DFT (r2SCAN) run on LiScAlBiO6 in R3, +3% uniaxial strain along [1-100] (remark: without LO-TO splitting) finished: highest phonon wavenumber at q = 0 (without LO–TO splitting) = 678 cm^-1
r2SCAN+SOC run on Mg2Zn2S3Te in P3m1 (remark: doubtful: it includes the strain energy of another functional's geometry) finished: formation energy per atom = -1.09 eV/atom
SevenNet-0 (machine-learned potential) run on GeO2 in Pna21, uniaxial strain ε = -0.5% along [100] finished: mean atomic volume = 16.3 Å^3/atom; vs measured: unstrained GeO2 (P42/mnm): volume 9.20 Å³/atom (diffraction)
DFT (r2SCAN) run on Ta5TiCN5 in P3m1 finished: formation energy per atom = -1.22 eV/atom
hybrid DFT (HSE06) run on ordered Ba0.5Sr0.5Ag2 in Immm finished: calculated energy band gap = 0.00 eV
DFT (r2SCAN) run on KAlSeTe in I212121, uniaxial strain ε = +1.2% along [010] (remark: without LO-TO splitting) finished: highest phonon wavenumber at q = 0 (without LO–TO splitting) = 373 cm^-1
LDA (VWN) run on PdCuAsO in P4/nmm finished: density of states N(E) averaged over approximately EF ± 0.2 eV = 0.535 states/eV per atom
MACE-MPA-0 (machine-learned potential) run on AgAlGeS4 in I-4 finished: C44 = 22.69 GPa, Γ-point frequency of the computational cell's topmost phonon branch = 417.7 cm^-1, isotropic Poisson ratio (VRH) = 0.284, longitudinal wave velocity of the polycrystalline aggregate = 4.053 km s⁻¹, aggregate shear-wave velocity VS = 2.227 km s⁻¹, θD from elastic constants = 261.0 K
DFT (PBEsol) run on CoAl5 in Pmmm finished: mean atomic volume = 14.3 Å^3/atom
DFT (PBEsol) run on NiTiAl2 in P3m1 (remark: without LO-TO splitting) finished: highest phonon wavenumber at q = 0 (without LO–TO splitting) = 330 cm^-1
DFT (PBEsol) run on HfSnGe2O8 in Cmmm finished: K0 = 220 GPa
DFT (r2SCAN) run on CdSiN2 in I-42d, pressurized to 8 GPa finished: calculated energy band gap = 2.43 eV